First-principles data

rock-salt SrSe (Fm-3m) was studied in HSE06+D3, where its calculated lowest direct bandgap equals 3.63 eV. Experimentally, it has a smallest direct gap of 4.47 eV (NaCl type, single crystal, 2 K, direct gap at X point).
HgCs₂Se₂ (#55) was studied in HSE06, where its calculated lowest direct bandgap equals 2.80 eV. In experiments on HgCs2Se2 (Pbam), the optical gap is 2.9 eV (powder, diffuse reflectance onset).
Within G0W0 from HSE06, RbPSe₆ (#29) (using the r2SCAN-rVV10 relaxed structure) is found to have a calculated lowest direct bandgap of 3.20 eV.
Within PBE, Cd₄P₂I₃ (#61) is found to have a calculated lowest direct bandgap of 1.40 eV.
beta-CdTeO3 (Pnma) was studied in HSE06, where its calculated lowest direct bandgap equals 3.98 eV.
tetragonal InTlSe₂ (#140) (using the r2SCAN-rVV10 relaxed structure) was studied in DD-RSH-CAM with spin-orbit coupling, where its calculated lowest direct bandgap equals 1.01 eV. When InTlSe2 (I4/mcm) is measured, the smallest direct gap is 1.36 eV (TlSe type, single crystal, forbidden direct transition fit, optical absorption).
CsCl-type AuCs was studied in revPBE+D3, where its calculated lowest direct bandgap equals 1.67 eV.
Within CAM-B3LYP, CsSnI3 (Pnma) (on the r2SCAN+rVV10 structure) (remark: it relaxed far from the starting structure) is found to have a calculated lowest direct bandgap of 3.31 eV.